Formula & Symmetry & System & Functional & Remark & Result & experiment \\
\hline
CuAl$_{5}$O$_{8}$ & #216 & - & r²SCAN & - & mass per unit volume 4.205 g/cm³; average distance from each atom to its closest neighbor 1.860 angstrom; unit cell dimension a 8.019 angstrom; Al–neighbour distance averaged over the 4 closest atoms 1.877 angstrom & - \\
Ga$_{2}$AlB$_{2}$N$_{5}$ & #8 & - & r²SCAN & - & first-shell ⟨d⟩ at the N site 1.757 angstrom & - \\
TaV$_{2}$ & #63 & - & r²SCAN & - & lowest zone-center optical phonon frequency (negative if imaginary) 99.03 1/cm & - \\
LaInSiSn & #47 & - & HISS+SOC & - & density of electronic states g(E) within roughly 0.2 eV on either side of the Fermi level 0.408 states/eV per atom; average electron speed at the Fermi level 7.981 10⁵ m/s & - \\
Nb$_{2}$Sn & #65 & - & SevenNet-0 (machine-learned potential) & - & shear modulus (VRH average) 20.47 GPa; Young's modulus (Voigt–Reuss–Hill average) 58.53 GPa; Poisson's ratio (Voigt–Reuss–Hill average) 0.430; polycrystalline longitudinal elastic wave velocity v$_{l}$ 4.391 km s⁻¹; v$_{t}$ (polycrystal) 1.538 km s⁻¹; Θ$_{D}$ (elastic) 193.4 K & - \\
Cu$_{4}$S$_{3}$O & #121 & P = 5 GPa & PBEsol+D3 & - & density of electronic states g(E) within roughly 0.2 eV on either side of the Fermi level 0.412 states/eV per atom & - \\
K2ZnZrS4 & P2/m & - & PET-MAD-S 1.6 (machine-learned potential) & - & atomic volume 23 Å³/atom & - \\
Ca$_{4}$CdAs & #123 & - & GGA-PBEsol & - & atomic volume 31 Å³/atom & - \\
In$_{2}$BNP$_{2}$ & #8 & uniaxially strained by -2.25% along [001], zero transverse strain & HSE & - & calculated bandgap energy 0.5 eV & - \\
Be$_{3}$HgTe$_{4}$ & #215 & +3% (110) biaxial strain & GGA-PBEsol & - & calculated bandgap energy 0.8 eV & - \\
Pb$_{2}$SnSTe$_{2}$ & #156 & - & HSE & - & formation energy per atom -0.4 eV atom⁻¹ & - \\
MgZrNi$_{2}$ & #225 & - & EAM (force field) & without LO-TO splitting & highest Γ-point phonon frequency 353 1/cm & - \\
ZrTiW$_{4}$Mo$_{6}$ & #12 & - & PET-OMat-S (machine-learned potential) & - & lowest zone-center optical phonon frequency (negative if imaginary) 112.9 1/cm & - \\
Pd$_{5}$Ag$_{3}$ & #65 & under uniaxial strain of -0.8% in the [010] direction & WC & - & density of electronic states g(E) within roughly 0.2 eV on either side of the Fermi level 0.853 states/eV per atom & - \\
chalcopyrite InGaP$_{2}$ & #122 & - & r²SCAN & doubtful & c-axis κ$_{lat}$ at 300 K 37.77 W/m·K & - \\
Li2CdSiSe2Te2 & Fmm2 & - & r2SCAN+D3(BJ) & - & average high-frequency dielectric constant 5.927; n$_{avg}$ (long-wavelength limit, mean over directions) 2.434 & - \\
InGeSbI$_{6}$ & #149 & - & r²SCAN & - & atomic volume 43 Å³/atom & - \\
PbCd$_{3}$S$_{4}$ & #8 & +2% (100) biaxial strain & r²SCAN & - & atomic volume 27 Å³/atom & - \\
CaYC$_{4}$ & #65 & - & GGA-PBEsol & - & bulk modulus K 94 GPa & - \\
In5Al2As7 & R3m & - & r²SCAN & - & atomic volume 27 Å³/atom & - \\
Li$_{3}$AlGa$_{2}$O$_{6}$ & #12 & - & GGA-PBEsol & - & formation energy per atom -2.3 eV atom⁻¹ & - \\
HfIrSn & #216 & - & LDA & - & C44 45.03 GPa; Poisson's ratio (Voigt–Reuss–Hill average) 0.375; polycrystalline longitudinal elastic wave velocity v$_{l}$ 4.283 km s⁻¹; v$_{t}$ (polycrystal) 1.916 km s⁻¹; Θ$_{D}$ (elastic) 235.8 K & - \\
WVGeSi$_{3}$ & #8 & - & r²SCAN & - & atomic volume 13 Å³/atom & - \\
BaZnBiBr & #166 & - & PET-OMAD-S (machine-learned potential) & - & shear modulus (VRH average) 10.07 GPa; Young's modulus (Voigt–Reuss–Hill average) 26.77 GPa; C11 52.09 GPa; C12 21.80 GPa; C13 22.03 GPa; C33 23.43 GPa & - \\
Au$_{3}$SbSe$_{4}$ & #121 & - & r²SCAN & - & formation energy per atom 0.0 eV atom⁻¹ & - \\
BaSrBeAs2 & Cmc21 & - & r²SCAN & doubtful: the gap is so narrow that the bands may be crossed or inverted & calculated min. direct gap 0.698 eV & - \\
Mg2Al3InSe8 & R-3m & - & r2SCAN+D3(BJ) & doubtful & hole conductivity effective mass (directional harmonic mean) 1.162 m₀ & - \\
Ag2WSe4 & I-42m & - & rev-vdW-DF2 & without LO-TO splitting & highest Γ-point phonon frequency 277 1/cm & - \\
Ca$_{2}$La$_{4}$CoNi$_{3}$ & #8 & - & MACE-MPA-0 (machine-learned potential) & - & formation energy per atom -0.2 eV atom⁻¹ & - \\
MnP-type WP & Pnma & - & GGA-PBEsol & - & unit cell dimension a 5.691 angstrom; lattice parameter b 3.227 angstrom; c lattice constant 6.220 angstrom; mass per unit volume 12.49 g/cm³; average distance from each atom to its closest neighbor 2.456 angstrom & a = 5.717, b = 3.238, c = 6.219 Å (diffraction, on the paper's own axes), density = 12.3 g/cm³ (MnP-type) \\
Cu2AgAu & P2/m & - & SevenNet-0 (machine-learned potential) & - & bulk modulus K 117 GPa & - \\
Zr$_{2}$Cu$_{2}$GeSiSb$_{2}$ & #115 & - & r²SCAN & - & atomic volume 19 Å³/atom & - \\